According to PBE, half-Heusler TaFeSb in F-43m has a lowest optical phonon at the zone centre (negative if imaginary) of 176.5 cm⁻¹.
At the HSE06@PBE level, ordered Sn0.25Si0.75O2 in Fmm2 shows a calculated band gap of 5.24 eV.
At the PBE level, NaNbS2 in P6_3/mmc ((10-10) plane strained biaxially by +1.5%) (remark: doubtful) shows a mean electron mass of 0.57 m_e.
At the WC level, Ba2BiTaO6 in Amm2 (remark: doubtful: it includes the strain energy of another functional's geometry) shows an energy of formation of -2.57 eV/atom.
According to r2SCAN, Pb3HfZr2Se9 in P3m1 has a calculated smallest direct gap of 0.637 eV.
At the PBEsol level, alpha-gallium(III) phosphate ([1-100]–[0001] shear strain: +1.5%) shows a calculated band gap of 4.57 eV. When unstrained GaPO4 (P3121) is measured, the band gap is 7.1 eV.
At the GFN1-xTB (tight binding) level, NiCo3Si8 in Cmmm shows a volume of 13.9 Å³/atom.
According to PBEsol, Li2CdSiSe4 in I-4 has a mean electron mass of 0.25 m_e.
At the MACE-MPA-0 (machine-learned potential) level, InNaO in P4/mmm shows a volume of 16.7 Å³/atom.
At the PET-MAD-S 1.6 (machine-learned potential) level, Ge2Si9C in P3m1 shows a volume of 19.0 Å³/atom.
At the MACE-MPA-0 (machine-learned potential) level, NaCu3HfSe4 in P-43m shows a longitudinal speed of sound in a polycrystal of 3.296 km/s, a transverse speed of sound in a polycrystal of 1.521 km/s and an elastic Debye temperature of 176.3 K.
At the GW (G0W0 from PBE) level, InCl (indium monochloride) in Cmcm shows a calculated band gap of 2.15 eV.
According to r2SCAN+SOC, Ca3GeS in Pm-3m has a calculated smallest direct gap of 0.249 eV.
According to AM05, InGaSTe in Fmmm (at 3 GPa) has a calculated band gap of 0.00 eV.
According to PBEsol, KBiRu2O6 in P4/mmm has a density of 7.636 g/cm³, a mean distance to the nearest neighbour of 2.087 Å, a lattice constant a of 3.970 Å, a lattice constant c of 7.536 Å and a mean distance from the Bi site to its 12 nearest neighbours of 2.646 Å.
According to rev-vdW-DF2, W2SSe3 in Pmn21 (+3.6% shear strain between [100] and [010]) has an energy relative to the unstrained cell of 1.306 meV/atom and a shear stress of 0.556 GPa.
At the PBEsol level, corundum-type diindium trioxide in R-3c ((0001) plane strained biaxially by -1.5%) shows a mean electron mass of 0.16 m_e. When unstrained In2O3 (Ia-3) is measured, the electron mass is 0.3 m_e (density-of-states).
According to PBE, Pb3Ti2SnO9 in Cm (-1% strain applied along the [001] axis) has a lattice constant a of 11.19 Å, a lattice constant b of 5.485 Å, a lattice constant c of 7.250 Å, a density of 7.472 g/cm³, a mean distance to the nearest neighbour of 2.021 Å and a shortest distance from Ti to its first shell of neighbours of 1.736 Å.
According to MACE-MPA-0 (machine-learned potential), ScInO3 in Cm has a volume of 13.0 Å³/atom.
According to GFN1-xTB (tight binding), GaAl2As2P in Cm has a volume of 22.1 Å³/atom.
According to PET-OMat-S (machine-learned potential), cubic SrF2 in Fm-3m (+0.5% biaxial strain in the (110) plane) has an energy relative to the unstrained cell of 0.305 meV/atom and a mean in-plane stress, positive in tension of 0.571 GPa.
At the PET-OMat-S (machine-learned potential) level, KCrP2O7 in C2 (remark: without LO-TO splitting) shows a top optical phonon of 1084 cm-1.
At the PBE level, trigonal tellurium in P3_221 (remark: without LO-TO splitting) shows a top optical phonon of 129 cm-1. Experiment gives it a highest zone-centre phonon of 140 cm⁻¹ (trigonal, 300 K, Raman scattering).
At the PBE level, ordered Mg0.5Zn0.5Se in P-4m2 ((100) plane strained biaxially by +1%) shows a calculated band gap of 1.62 eV.